With r2SCAN meta-GGA, we obtain for monoclinic Cu2GeSn3O6 in Cm, monoclinic an atomic volume of 15.9 A^3/atom.

With optB88-vdW, we obtain for VRh in P4/mmm (+1% uniaxial strain along [100]) an atomic volume of 13.7 A^3/atom. Experiment gives unstrained VRh (P4/mmm) a volume of 13.58 Å³/atom (diffraction).

Calculations on 8H-zinc sulfide in P6_3mc, hexagonal (-1.2% equibiaxial strain in (11-20)) with DFT (PBEsol) yield an atomic volume of 19.0 A^3/atom. As measured, unstrained ZnS (8-layer polytype, P63mc) has a volume of 19.71 Å³/atom (diffraction).

With PET-OMat-S (machine-learned potential), we obtain for orthorhombic In2B2NAs3 in Amm2, orthorhombic (at p = 6 GPa) an atomic volume of 16.7 A^3/atom.

Calculations on C3H20N4Se10 in Fmm2 with PET-OMAD-S+D3(BJ) (machine-learned potential) yield an atomic volume of 14.2 A^3/atom.

With EAM (force field), we obtain for trigonal Fe-Ni compound Fe3Ni2 in P-3m1, trigonal an atomic volume of 13.4 A^3/atom.

Calculations on monoclinic Zr2TiPtSe8 (zirconium titanium platinum selenide) in P2/m, monoclinic with rev-vdW-DF2 yield an atomic volume of 23.3 A^3/atom.

Calculations on orthorhombic TiAs4 (titanium arsenide) in Cmmm, orthorhombic with r²SCAN+D3(BJ) yield an atomic volume of 19.4 A^3/atom.